## HfZrO4 [P-4m2], +1% biaxial strain in the (001) plane
PBE0@PBE results
calculated Eg^dir: 6.931 eV

## nickel monosilicide (NiSi) [Pm-3m, #221], keeping the NiAl lattice
DFT (PBE) results
remark: without LO-TO splitting
maximum zone-center phonon frequency (no LO-TO splitting): 173 cm^-1
lab value: NiSi (Pnma): highest zone-centre phonon 398 cm⁻¹ (film, Raman scattering at room temperature)

## Cd3SeTe2 [P3m1, #156], uniaxial [1-100] strain of -0.5%
DFT (PBE) results
average volume per atom: 34.0 A^3/atom

## AgSr2CBr [P4/mmm, #123]
DFT (PBE) results
average DOS within approximately ±0.2 eV of the Fermi level: 0.305 states/eV per atom

## γ-Zn3P2O8
HSE06@PBE results
calculated bandgap: 5.66 eV

## Ti2ZrTa2Si5 [R3m]
DFT (PBE) results
E_form: -0.34 eV atom⁻¹

## ordered Ga0.875Al0.125As [Cm, #8]
DFT (PBE) results
minimum distance from Ga to its nearest neighbors: 2.496 Å
longest Ga bond length in the first coordination shell: 2.499 Å

## BiFeO2S [P4mm], +1.5% uniaxial strain along [110]
DFT (PBE) results
largest local spin magnetic moment μ_spin: 3.402 Bohr magnetons
ΔE vs. the undeformed cell: 1.934 meV per atom
uniaxial tensile stress (negative in compression): 2.487 GPa

## Sc2BiAlO6 [R3, #146]
MS2 results
average volume per atom: 11.6 A^3/atom

## MgCdSn2O6 [R3, #146]
PBE+D3(BJ) results
calculated Eg^dir: 1.692 eV

## tetragonal gamma-lithium aluminate, +0.8% (001) biaxial strain
DFT (PBE) results
average volume per atom: 11.0 A^3/atom
lab value: unstrained LiAlO2 (P41212): volume 10.43 Å³/atom (345 K, diffraction)

## Mg2ZnCl6 [C2/m, #12]
PET-OMAD-S+D3(BJ) (machine-learned potential) results
remark: without LO-TO splitting
maximum zone-center phonon frequency (no LO-TO splitting): 368 cm^-1

## Al3PAs2 [P3m1, #156], +1.5% (0001) biaxial strain
SevenNet-l3i5 (machine-learned potential) results
average volume per atom: 22.9 A^3/atom

## TiNbN2 [P-6m2, #187]
DFT-LDA results
average DOS within approximately ±0.2 eV of the Fermi level: 0.605 states/eV per atom
mean Fermi velocity ⟨vF⟩: 2.452 10⁵ m/s

## Mn3SnN [R-3m, #166]
DFT (PBE) results
a: 5.564 Å
unit-cell parameter c: 7.081 Å
density: 7.809 g cm⁻³
mean nearest-neighbour (NN) spacing: 2.151 Å
minimum distance from Sn to its nearest neighbors: 2.782 Å
longest Sn bond length in the first coordination shell: 2.855 Å

## CsAlSiO4 [P63, #173]
SevenNet-l3i5 (machine-learned potential) results
average volume per atom: 16.6 A^3/atom
lab value: CsAlSiO4 (Pna21): volume 16.22 Å³/atom (diffraction)